Computed values

compound, symmetry, system, measured, theory, remark, result
Ba2BiTaO6, C2/m, -, -, r2SCAN meta-GGA, -, "a-axis length 10.46 Å; cell parameter along the b axis 6.046 Å; lattice constant c 6.110 Å; theoretical density 8.008 g/cm3; average distance from each atom to its closest neighbor 2.171 Å; ∠(a, c) of the conventional cell 125.3 °"
MgIn3, No. 221, -, -, GGA-PBEsol, doubtful, average electron speed at the Fermi level 12.61 10⁵ m/s
LiAgAl2Se4, No. 82, -, -, HSEsol, -, calculated bandgap energy 3.13 eV
GdRhH6, No. 166, -, -, r2SCAN meta-GGA, -, mh* (harmonic average over directions) 0.245 m_0; modulus of rigidity (Hill average) 48.75 GPa; VRH Young's modulus 121.5 GPa; elastic modulus C11 163.8 GPa; elastic modulus C12 43.38 GPa; elastic modulus C13 44.44 GPa
MgHfZnGa, No. 47, +1.5% biaxial strain in the (010) plane, -, r2SCAN meta-GGA, -, wavenumber of the lowest-lying optical phonon at the Brillouin zone centre (negative if imaginary) 116.0 cm-1
SrZn2GaSn, Imm2, -, -, r2SCAN meta-GGA, without LO-TO splitting, highest phonon wavenumber at q = 0 (without LO–TO splitting) 221 cm-1
hexagonal Gd2O3, -, +2.25% shear strain between [1-100] and [0001], -, HSE06 hybrid DFT, -, wavenumber of the lowest-lying optical phonon at the Brillouin zone centre (negative if imaginary) 103.5 cm-1
anti-Ruddlesden–Popper Ca4As2O, No. 139, on the lattice of Ca4P2O, -, HSEsol, -, calculated direct band gap 2.147 eV
TaVPd2, No. 99, -, -, RPA@r²SCAN, -, formation energy per atom -0.30 eV per atom
ZrWCoSi2, No. 22, -, -, r²SCAN+rVV10, -, net magnetic moment μ 0.43 Bohr magnetons per atom
Co3CuAl2, No. 99, -, -, r2SCAN meta-GGA, doubtful, formation energy per atom -0.20 eV per atom
MgPt2Si, No. 139, -, -, TPSS, -, cell volume per atom 14.7 Å3/atom
GdAuF6, No. 148, -, -, SevenNet-l3i5 (machine-learned potential), doubtful: it relaxed to a cell whose proportions differ from the given one's by over 8%, wavenumber of the lowest-lying optical phonon at the Brillouin zone centre (negative if imaginary) -168.2 cm-1
Y2ScAg3O6, No. 12, -, -, r²SCAN+D3(BJ), -, calculated direct band gap 2.790 eV
TiSi3C4, P3m1, +2.4% uniaxial strain along [0001], -, TASK, -, calculated direct band gap 1.851 eV
MgZnCd5Te7, No. 8, at 3 GPa, -, HSE06 hybrid DFT, -, a-axis length 32.10 Å; cell parameter along the b axis 4.489 Å; lattice constant c 6.343 Å; theoretical density 5.726 g/cm3; average distance from each atom to its closest neighbor 2.719 Å; minimum first-shell coordination distance d_min of Cd 2.775 Å
CrGe2, P6222, -, -, SevenNet-l3i5 (machine-learned potential), -, elastic modulus C44 50.78 GPa; Hill-averaged Poisson ratio 0.335; polycrystalline longitudinal elastic wave velocity vl 5.069 km/s; polycrystalline transverse sound velocity 2.524 km/s; Debye temperature ΘD from the average sound velocity 346.4 K
ZrVSe2Te2, No. 10, -, -, M06-SX, -, net magnetic moment μ 0.27 Bohr magnetons per atom
InS, No. 139, -, InS (Pnnm): volume 23.29 Å³/atom (diffraction), rev-vdW-DF2, -, cell volume per atom 22.4 Å3/atom
CoNi2InSb, No. 156, -, -, DFT-LDA, -, formation energy per atom -0.09 eV per atom
Al4NPAs2, No. 111, +1% biaxial strain in the (001) plane, -, GGA-PBEsol, -, DOS within ~0.2 eV of EF 0.038 states/eV per atom; energy relative to the unstrained structure 1.555 meV atom⁻¹; average in-plane stress (tensile positive) 1.349 GPa
ZrPtIn5, No. 123, -, -, GGA-PBEsol, -, bulk modulus B 92 GPa
AuBSe2, No. 122, -, -, GGA-PBEsol, -, effective mass of electrons 0.08 m_0
ScZrNi4Al2, No. 187, -, -, HSE12s+SOC, -, DOS within ~0.2 eV of EF 0.592 states/eV per atom
Hg2Te2Se3S, Cm, +0.75% biaxial strain in the (001) plane, -, PET-OMat-S+D3(BJ) (machine-learned potential), without LO-TO splitting, highest phonon wavenumber at q = 0 (without LO–TO splitting) 280 cm-1
TiVCo2As2, No. 115, -, -, r2SCAN meta-GGA, -, wavenumber of the lowest-lying optical phonon at the Brillouin zone centre (negative if imaginary) 146.3 cm-1
Ga3AlAsSb3, Pmm2, -, -, GGA-PBEsol, -, wavenumber of the lowest-lying optical phonon at the Brillouin zone centre (negative if imaginary) 49.89 cm-1
V2TiSiC4, No. 156, +0.75% uniaxial strain along [0001], -, DFT-LDA, -, calculated bandgap energy 0.00 eV
RbMg4P2As, No. 123, -, -, PBEsol+D3(BJ), doubtful, mh* (harmonic average over directions) 0.824 m_0
BaAlGaPo4, No. 23, -, -, GGA-PBEsol, -, wavenumber of the lowest-lying optical phonon at the Brillouin zone centre (negative if imaginary) 16.31 cm-1
InGaBAlP4, No. 6, -2.4% uniaxial strain along [001], -, HSE06 hybrid DFT, -, a-axis length 6.543 Å; cell parameter along the b axis 3.791 Å; lattice constant c 6.484 Å; theoretical density 3.780 g/cm3; average distance from each atom to its closest neighbor 2.192 Å; minimum first-shell coordination distance d_min of P 1.986 Å
Sc3Cu2Zn, No. 123, +0.5% uniaxial strain along [110], -, rMS-RPBEl, -, cell volume per atom 17.9 Å3/atom